Calculated properties

With r2SCAN shifted to the HSE06 gap, we obtain for FrPuSbO6 in C2/m a RI (long-wavelength limit) of 2.08, an ion-clamped dielectric constant of 4.31, a refractive index at a wavelength of 589 nm of 2.23, a long-wavelength refractive-index anisotropy of 0.072, a double refraction for 589 nm light of 0.175 and a photon energy at which the direct absorption coefficient reaches 1 μm⁻¹ of 2.25 eV.
With r2SCAN shifted to the HSE06 gap, we obtain for AgGaO2 in Pna21 a RI (long-wavelength limit) of 2.03, an ion-clamped dielectric constant of 4.13, a refractive index at a wavelength of 589 nm of 2.26, a long-wavelength refractive-index anisotropy of 0.018, a double refraction for 589 nm light of 0.145 and a photon energy at which the direct absorption coefficient reaches 1 μm⁻¹ of 1.96 eV.
Calculations on perovskite praseodymium scandate with r2SCAN shifted to the HSE06 gap yield a RI (long-wavelength limit) of 2.04, an ion-clamped dielectric constant of 4.17, a refractive index at a wavelength of 589 nm of 2.08, a long-wavelength refractive-index anisotropy of 0.045, a double refraction for 589 nm light of 0.049 and a reciprocal dispersive power of 42. As measured, PrScO3 (Pnma) has a refractive index of 2.2 (film, ellipsometry at 400 nm).
With r2SCAN shifted to the HSE06 gap, we obtain for YMoN3 in Cmcm a RI (long-wavelength limit) of 2.90, an ion-clamped dielectric constant of 8.40, a refractive index at a wavelength of 589 nm of 3.25, a long-wavelength refractive-index anisotropy of 0.311, a double refraction for 589 nm light of 0.538 and a photon energy at which the direct absorption coefficient reaches 1 μm⁻¹ of 1.96 eV.
Calculations on Ac2NI2Cl in Ibam, no. 72 with r2SCAN+rVV10 shifted to the HSE06 gap yield a RI (long-wavelength limit) of 2.21, an ion-clamped dielectric constant of 4.90, a refractive index at a wavelength of 589 nm of 2.29, a long-wavelength refractive-index anisotropy of 0.041, a double refraction for 589 nm light of 0.047 and a reciprocal dispersive power of 22.
Calculations on Rb3IrF7 in Cm, no. 8 with r2SCAN shifted to the HSE06 gap yield a RI (long-wavelength limit) of 1.51, an ion-clamped dielectric constant of 2.29, a refractive index at a wavelength of 589 nm of 1.54, a long-wavelength refractive-index anisotropy of 0.031, a double refraction for 589 nm light of 0.045 and a photon energy at which the direct absorption coefficient reaches 1 μm⁻¹ of 2.29 eV.
Calculations on Rb2Pd3US6 in Fmmm, no. 69 with r2SCAN shifted to the HSE06 gap yield a RI (long-wavelength limit) of 2.50, an ion-clamped dielectric constant of 6.24, a refractive index at a wavelength of 589 nm of 2.37, a long-wavelength refractive-index anisotropy of 0.274, a double refraction for 589 nm light of 0.099 and a photon energy at which the direct absorption coefficient reaches 1 μm⁻¹ of 1.79 eV.
With r2SCAN shifted to the HSE06 gap, we obtain for ordered Sr2NBr0.2Cl0.8 in R-3m, no. 166 a RI (long-wavelength limit) of 2.06, an ion-clamped dielectric constant of 4.24, a refractive index at a wavelength of 589 nm of 2.17, a long-wavelength refractive-index anisotropy of 0.010, a double refraction for 589 nm light of 0.008 and a reciprocal dispersive power of 12.